## InAlAsBi (P3m1)
MACE-MPA-0 (machine-learned potential) results
mean atomic volume: 30.8 A^3/atom

## CoNi3Si4 (Pm)
PBE results
mean atomic volume: 12.1 A^3/atom

## AuAgS (Cmcm), biaxial ε_∥ = -0.75%, (001) plane
PET-OMat-S+D3(BJ) (machine-learned potential) results
mean atomic volume: 19.6 A^3/atom

## ZrTaNbVC4 (R3m), +3% biaxial strain in the (0001) plane
PBEsol results
mean atomic volume: 11.2 A^3/atom

## B2 NiAl (Pm-3m), at 4 GPa
MEAM (force field) results
mean atomic volume: 11.6 A^3/atom
expt.: NiAl (Pm-3m) at ambient pressure: volume = 11.96 Å³/atom (diffraction)

## MoW3O12 (P4mm), 4 GPa
PBEsol results
mean atomic volume: 13.6 A^3/atom

## Al2Ga3InN6 (Cm), biaxial ε_∥ = +1%, (001) plane
PET-OMAD-S (machine-learned potential) results
mean atomic volume: 11.9 A^3/atom

## NbAlSr2O6 (P4/mmm)
SevenNet-0 (machine-learned potential) results
mean atomic volume: 12.5 A^3/atom

## Al5PAs4 (I-4)
GFN1-xTB (tight binding) results
mean atomic volume: 21.6 A^3/atom

## HfAl2PbO6 (I-42m)
MACE-MPA-0 (machine-learned potential) results
mean atomic volume: 10.7 A^3/atom

## Mo3VS8 (P-6m2), -3% biaxial strain in the (0001) plane
PBE+D3(BJ) results
mean atomic volume: 16.2 A^3/atom

## NbTiO4 (Cmmm)
PBE results
mean atomic volume: 11.3 A^3/atom

## BiLaPb2O6 (P4/mmm)
SevenNet-0 (machine-learned potential) results
mean atomic volume: 17.7 A^3/atom

## Pt2Co3Si10 (I4/mmm)
r²SCAN results
mean atomic volume: 13.7 A^3/atom

## CsLaNb2O7 (P4/mmm)
PBEsol results
mean atomic volume: 15.4 A^3/atom
expt.: volume = 15.49 Å³/atom (296 K, diffraction)

## L10 PtFe
PBEsol results
mean atomic volume: 13.5 A^3/atom
expt.: volume = 13.70 Å³/atom (diffraction)

## Hg2AsI (R3m)
PW91 results
mean atomic volume: 33.5 A^3/atom

## Ti2KCP (P4mm)
MACE-MPA-0 (machine-learned potential) results
mean atomic volume: 21.5 A^3/atom

## SiIn (I-4m2)
PBE results
mean atomic volume: 21.6 A^3/atom

## FeGaO3 (Pm-3m)
PBEsol results
mean atomic volume: 9.9 A^3/atom

## InAu2Sb3 (P3m1)
PBE results
mean atomic volume: 31.8 A^3/atom

## GaIn5N6 (R3)
SevenNet-l3i5 (machine-learned potential) results
mean atomic volume: 15.3 A^3/atom

## SnTa3 (P63/mmc)
PET-OMAD-S (machine-learned potential) results
mean atomic volume: 18.4 A^3/atom
expt.: SnTa3 (Pm-3n): volume = 18.36 Å³/atom (diffraction)

## B6AlP7 (R3m)
PET-MAD-S 1.6 (machine-learned potential) results
mean atomic volume: 12.7 A^3/atom